Calculated properties

crystal; space group; theory; remark; volume [Å³ per atom]; experiment
cubic InCu2Ho; Fm-3m, no. 225; MACE-MPA-0 (machine-learned potential); -; 18; volume = 17.77 Å³/atom (diffraction)
tetragonal Zn5S2SeTe2; I-4m2, no. 119; r²SCAN; -; 24; -
trigonal Rh9TaNp2; P-3m1, no. 164; HISS; doubtful: the cell isn't fully relaxed; 16; -
Zn2SSe; Pmn21; LDA; -; 20; -
tetragonal Ir5Ru4; I4/mmm, no. 139; r2SCAN+SOC; -; 14; -
tetragonal NiTl2Br4; P4/mmm, no. 123; r²SCAN; -; 34; -
monoclinic WMoV9; Cm, no. 8; PET-OMat-S (machine-learned potential); -; 14; -
orthorhombic GaAgSe2; -; GGA-PBEsol; -; 24; GaAgSe2 (I-42d): volume = 24.26 Å³/atom (diffraction)
tetragonal RbCl2F; P4/mmm, no. 123; PET-MAD-S 1.6+D3(BJ) (machine-learned potential); -; 26; -
tetragonal Sn2AgZr; P4/mmm, no. 123; r2SCAN+rVV10; -; 21; -
monoclinic AgYTeSe; P2/m, no. 10; GGA-PBEsol; -; 25; -
orthorhombic Sn2HfGeO8; Cmmm, no. 65; MACE-MPA-0 (machine-learned potential); -; 12; -
cubic InCuRhZr; F-43m, no. 216; r²SCAN; -; 17; -
SnBiSe3; P21/m; PET-OMat-S (machine-learned potential); -; 30; -
YbPtGe; Pnma; r2SCAN+D3(BJ)-ATM; -; 19; -
cubic Os2TiSi; Fm-3m, no. 225; GGA-PBEsol; -; 13; -
tetragonal VAg2KO4; I-42m, no. 121; r²SCAN; -; 15; -
monoclinic Hf6Te7Se5; Pm, no. 6; rev-vdW-DF2; -; 28; -
rhombohedral TaBSe; R-3m, no. 166; r2SCAN+D3(BJ); -; 15; -
trigonal Pb2MgS3; P-3m1, no. 164; GGA-PBEsol; -; 23; -
Ni2Zr3Ge4; C2/m; PET-OMat-S (machine-learned potential); -; 17; -
monoclinic Cu2Pd5NiMg8; P2/m, no. 10; MACE-MPA-0 (machine-learned potential); -; 16; -
tetragonal In2Ti4C; I41/amd, no. 141; r2SCAN+rVV10; -; 16; -
tetragonal AuPdSb4; P4/mmm, no. 123; SevenNet-l3i5 (machine-learned potential); -; 25; -
rhombohedral BaSb2Al2O7; R32, no. 155; SevenNet-0 (machine-learned potential); -; 18; -
monoclinic Bi2SnSb; C2/m, no. 12; optPBE-vdW; -; 33; -
triclinic Hg3ZnBa8As2P6; P1, no. 1; SevenNet-0 (machine-learned potential); doubtful: it relaxed to a cell whose proportions differ from the given one's by over 8%; 33; -
orthorhombic SrCuLuSe3; Cmcm, no. 63; GGA-PBEsol; -; 23; -
KTcO3; P21/m; GGA-PBEsol; -; 21; -
cubic PdMoHf2; Fm-3m, no. 225; GGA-PBEsol; -; 17; -
tetragonal Ni3CuCo4P4; I-42m, no. 121; r²SCAN; -; 11; -
BaTaSbO6; P312; GGA-PBEsol; -; 16; -